Calculated properties

When GaVO4 (Cmcm) is calculated with r²SCAN (remark: doubtful), the average electron effective mass is 3.37 m_e.
We ran r²SCAN on the point defect S_O in orthorhombic BiCuO2 (Immm, #71) (1 of 16 replaced) and found that its ΔE_sub is 2.1 eV.
We ran r2SCAN+SOC on the point defect Ga_In in orthorhombic InTi2 (Cmcm, #63) (1 of 12 replaced) (remark: doubtful: it includes the strain energy of another functional's geometry) and found that its ΔE_sub is -0.4 eV.
We ran r2SCAN+rVV10 on the (11-20) surface of YScCu2O4 (P-3m1) (6.7 Å film) and found that its CBM depth below vacuum is 1.7 eV.
When orthorhombic Al5Ru6Ta (Cmmm, #65) is calculated with HSE, the mean density of states in a window of roughly ±0.4 eV centred on EF is 0.486 states/eV per atom.
When the (100) tetragonal PdMgSrGe2 surface (I-4m2, #119) (d_slab = 4.3 Å) is calculated with r2SCAN+rVV10 (remark: doubtful), the mean density of states in a window of roughly ±0.2 eV centred on EF is 0.498 states/eV per atom.
When tetragonal InLaMgSiO6 (I-4, #82) is calculated with WC, the hole effective mass (harmonic mean over directions) is 3.220 m_e.
When the point defect Sn_Ge (next to 1 Ge, 3 Pd and 5 Zr) in monoclinic PdZr2Ge2 (C2/m, #12) (1 of 12 replaced) is calculated with r²SCAN, the lattice parameter a is 10.38 Å, the cell parameter along the b axis is 4.058 Å, the lattice parameter c is 9.758 Å, the mean distance between the dopant and its 9 nearest neighbours is 2.824 Å and the atomic volume change ΔΩ/Ω0 is 1.623 %.
When a neutral Li interstitial in TlMnSbI6 (P312) (27-atom cell) is calculated with PBEsol+DMFT, the largest persistent d-electron local moment in the paramagnet is 4.879 μ_B and the highest instantaneous on-site magnetic moment of the d electrons is 4.891 μ_B.
We ran optPBE-vdW on the (110) monoclinic AgTeSe4 surface (P2/c, #13) (d_slab = 7.9 Å) and found that its mean density of states in a window of roughly ±0.2 eV centred on EF is 0.449 states/eV per atom.
We ran BLYP on Hf substituting for Ca in CaY2Al9 (R-3m) (1 in 4) and found that its mean density of states in a window of roughly ±0.4 eV centred on EF is 0.480 states/eV per atom.
We ran r²SCAN on a neutral Ag vacancy in KAg3CdC6N6 (P312) (34-atom cell, from the pure elements) (remark: doubtful: it includes the strain energy of another functional's geometry) and found that its formation enthalpy is 2.3 eV.
We ran r²SCAN on a neutral Zn-on-Zr antisite in Hf3Zr3ZnBi2 (P31m) (27-atom cell) and found that its mean density of states in a window of roughly ±0.4 eV centred on EF is 0.590 states/eV per atom.
We ran PET-OMat-S (machine-learned potential) on Y2Fe2CSi2 (C2/m) and found that its K0 is 127 GPa.
When the point defect V_Pt^{×} (12-fold site) in tetragonal Pt4Si (P4/nmm, #129) (supercell of 40 atoms) is calculated with GGA-PBEsol, the mean density of states in a window of roughly ±0.4 eV centred on EF is 0.682 states/eV per atom.
When Mg4ScSe5 (I4/mmm) is calculated with SOGGA, the mean density of states in a window of roughly ±0.2 eV centred on EF is 0.234 states/eV per atom.
We ran HSE on the (100) tetragonal Cu2MgGeSe4 surface (I-42m, #121) (d_slab = 5.7 Å) and found that its calculated min. direct gap is 2.966 eV.
We ran MS0 on the point defect V_Zr^{×} in monoclinic ZrHf2ScN4 (P2/m, #10) (32 atoms per supercell, pure elements as reference) (remark: doubtful: it includes the strain energy of another functional's geometry) and found that its formation enthalpy is 2.4 eV.
We ran DD-PBE0 on AgAlO2 (Pna21) and found that its calculated maximum bandgap in the neighbourhood of the Fermi energy is 3.191 eV and its calculated energy gap between occupied and unoccupied states is 3.191 eV. As measured, it has a band gap of 2.83 eV.
We ran GGA-PBEsol on the point defect Zr_Co^{×} in cubic Cu4CoZr (F-43m, #216) (supercell of 24 atoms) (remark: doubtful) and found that its net spin magnetic moment per cell is 0.662 μ_B.
When a nanosheet of orthorhombic NiFe2Te2 (Ibam, #72) (1 monolayer) is calculated with HSE06+D3(BJ), the work function φ is 4.4 eV.
When the point defect Ru_Ti^{×} in tetragonal RuTiBa2O6 (P4/mmm, #123) (40 atoms per supercell, pure elements as reference) is calculated with r2SCAN+D3(BJ)-ATM (remark: doubtful: it includes the strain energy of another functional's geometry), the formation enthalpy is 6.9 eV.
When the (11-20) trigonal V2Nb2CN3 surface (P3m1, #156) (d_slab = 4.3 Å) is calculated with HSE, the calculated bandgap is 0.0 eV.
We ran r²SCAN on the point defect Mn_Ni (5-fold site) in tetragonal IrNi3La2Ge4 (P-4m2, #115) (1 of 12 replaced) and found that its mean density of states in a window of roughly ±0.4 eV centred on EF is 0.513 states/eV per atom, its degree of spin polarisation around EF is -0.44 % and its maximum spin magnetic moment on a single atom is 3.554 μ_B.
When ilmenite-type TiMgO3 is calculated with r²SCAN, the lattice parameter a is 5.054 Å and the lattice parameter c is 13.88 Å. In the lab, TiMgO3 (R-3) shows a = 5.054, c = 13.898 Å (geikielite, ilmenite type, 299 K, X-ray diffraction).
When the point defect Hf_Cu in stannite CdCu2GeTe4 (1 of 8 replaced) is calculated with r²SCAN, the lattice parameter a is 6.225 Å, the lattice parameter c is 12.32 Å, the mean distance between the dopant and its 4 nearest neighbours is 2.741 Å and the atomic volume change ΔΩ/Ω0 is 4.109 %.
When tetragonal Zn3Cu2Nb (P4/mmm, #123) is calculated with GAM (remark: doubtful: it includes the strain energy of another functional's geometry), the formation energy from the elements is -0.1 eV per atom.
We ran SevenNet-l3i5 (machine-learned potential) on HfTi3O8 (Immm) and found that its average volume per atom is 11 Å³/atom.
When the point defect Cu_i^{×} in triclinic US2O9 (P-1, #2) (24 atoms per supercell, pure elements as reference) is calculated with MACE-MPA-0 (machine-learned potential), the formation enthalpy is 0.4 eV.
We ran HSE on the point defect As_Ga^{×} (next to 2 P and 2 Sb) in orthorhombic ordered GaP0.25As0.25Sb0.5 (Pmm2, #25) (supercell of 32 atoms) and found that its calculated maximum bandgap in the neighbourhood of the Fermi energy is 0.636 eV and its calculated energy gap between occupied and unoccupied states is 0.636 eV.
We ran DSH on the point defect Re_Hg in cinnabar-type HgSe (1 of 12 replaced) (remark: doubtful: the run may have ended in a false, metastable or unconverged electronic or spin state) and found that its calculated maximum bandgap in the neighbourhood of the Fermi energy is 0.264 eV and its calculated energy gap between occupied and unoccupied states is 0.000 eV. As measured, undoped HgSe (F-43m) has a band gap of 0.0 eV (zero-gap material).
We ran PBEsol+D3(BJ) on the (100) orthorhombic AgAu5 surface (Cmmm, #65) (d_slab = 12.4 Å) and found that its mean density of states in a window of roughly ±0.2 eV centred on EF is 0.265 states/eV per atom.